NaBaZr2F11 (I41/a): theory against experiment

Volume
- calculated, r2SCAN: 13.32 Å³/atom
- expt.: 13.30 Å³/atom (293 K, diffraction)